Compound & Symmetry & Theory & Result & experiment \\
\hline
C$_{10}$H$_{12}$CoN$_{6}$O$_{6}$ & C2/c & HSE06 hybrid DFT & computed minimum direct energy gap 3.15 eV & - \\
Nb$_{3}$LaSr$_{3}$O$_{12}$ & R3 & r2SCAN meta-GGA & computed minimum direct energy gap 3.84 eV & - \\
V$_{2}$NiBiO$_{8}$ & P$\bar{3}$m1 & HSE06 hybrid DFT & computed minimum direct energy gap 1.73 eV; computed band-gap energy (incl. SOC) 0.95 eV & - \\
PuK$_{2}$Cs$_{2}$O$_{6}$ & C2/m & HSE06 hybrid DFT & computed minimum direct energy gap 2.61 eV; computed band-gap energy (incl. SOC) 2.17 eV; computed lowest direct energy gap with spin–orbit effects 2.19 eV & - \\
SnBi$_{3}$Cs$_{3}$S$_{8}$ & R$\bar{3}$m & HSE06 hybrid DFT & computed minimum direct energy gap 2.36 eV; computed band-gap energy (incl. SOC) 1.68 eV; computed lowest direct energy gap with spin–orbit effects 2.15 eV & - \\
Fe2SiO4 & R-3 & HSE06 hybrid DFT & computed minimum direct energy gap 3.21 eV & - \\
MoO3 & P63 & HSE06 hybrid DFT & computed minimum direct energy gap 3.88 eV; computed band-gap energy (incl. SOC) 3.56 eV & MoO3 (Pnma): optical gap = 3.05 eV (direct edge, optical spectra); MoO3 (orthorhombic alpha-MoO3, Pnma): smallest direct gap = 3.2 eV (nanostructure, diffuse reflectance spectroscopy) \\
Au$_{2}$CdF$_{12}$ & C2/c & HSE06 hybrid DFT & computed minimum direct energy gap 4.19 eV; computed band-gap energy (incl. SOC) 4.14 eV; computed lowest direct energy gap with spin–orbit effects 4.16 eV & - \\
MgCdAsO$_{4}$F & C2/c & HSE06 hybrid DFT & computed minimum direct energy gap 4.44 eV; computed band-gap energy (incl. SOC) 4.44 eV & - \\
Fr2NaYbCl6 & Fm-3m & HSE06 hybrid DFT & computed minimum direct energy gap 3.67 eV & - \\
C$_{12}$H$_{9}$MnO$_{3}$S & P2$_{1}$/m & r²SCAN+rVV10 & computed minimum direct energy gap 1.92 eV & - \\
MnTlLi$_{2}$Cl$_{8}$ & P$\bar{1}$ & r²SCAN+U & computed minimum direct energy gap 1.04 eV; computed band-gap energy (incl. SOC) 0.89 eV & - \\
HfGaInF$_{6}$ & C2 & HSE06 hybrid DFT & computed minimum direct energy gap 4.97 eV; computed band-gap energy (incl. SOC) 4.46 eV; computed lowest direct energy gap with spin–orbit effects 4.93 eV & - \\
C$_{6}$H$_{4}$Au$_{2}$Cl$_{6}$N$_{2}$S$_{2}$ & C2/c & HSE06 hybrid DFT & computed minimum direct energy gap 2.46 eV; computed band-gap energy (incl. SOC) 2.50 eV; computed lowest direct energy gap with spin–orbit effects 2.52 eV & - \\
Sc$_{2}$Se$_{5}$O$_{13}$ & P$\bar{1}$ & HSE06 hybrid DFT & computed minimum direct energy gap 4.52 eV; computed band-gap energy (incl. SOC) 4.49 eV & - \\
double perovskite CuCs$_{2}$SbBr$_{6}$ & - & r²SCAN+rVV10 & computed minimum direct energy gap 1.62 eV; computed band-gap energy (incl. SOC) 0.45 eV & - \\
CsLi2ScI6 & R-3 & HSE06 hybrid DFT & computed minimum direct energy gap 3.56 eV; computed band-gap energy (incl. SOC) 3.12 eV; computed lowest direct energy gap with spin–orbit effects 3.19 eV & - \\
ReKF$_{8}$ & P4/nmm & HSE06 hybrid DFT & computed minimum direct energy gap 3.68 eV; computed band-gap energy (incl. SOC) 3.63 eV; computed lowest direct energy gap with spin–orbit effects 3.67 eV & - \\
C$_{20}$H$_{36}$N$_{4}$O$_{10}$ & P$\bar{1}$ & HSE06 hybrid DFT & computed minimum direct energy gap 6.10 eV; computed band-gap energy (incl. SOC) 6.03 eV & - \\
Ca4BiPO & I4mm & HSE06 hybrid DFT & computed minimum direct energy gap 1.90 eV; computed band-gap energy (incl. SOC) 1.27 eV; computed lowest direct energy gap with spin–orbit effects 1.41 eV & - \\
BaSrGe & Pnma & HSE06 hybrid DFT & computed minimum direct energy gap 0.34 eV; computed band-gap energy (incl. SOC) 0.34 eV; computed lowest direct energy gap with spin–orbit effects 0.34 eV & - \\
USc$_{3}$Na$_{3}$Se$_{8}$ & R$\bar{3}$m & r²SCAN+rVV10 & computed minimum direct energy gap 0.88 eV; computed band-gap energy (incl. SOC) 0.69 eV & - \\
OsK$_{2}$O$_{2}$Br$_{4}$ & I4/mmm & HSE06 hybrid DFT & computed minimum direct energy gap 2.94 eV; computed band-gap energy (incl. SOC) 2.94 eV; computed lowest direct energy gap with spin–orbit effects 2.94 eV & - \\
Tl2CdBr3Cl & Immm & HSE06 hybrid DFT & computed minimum direct energy gap 3.45 eV; computed band-gap energy (incl. SOC) 3.07 eV; computed lowest direct energy gap with spin–orbit effects 3.36 eV & - \\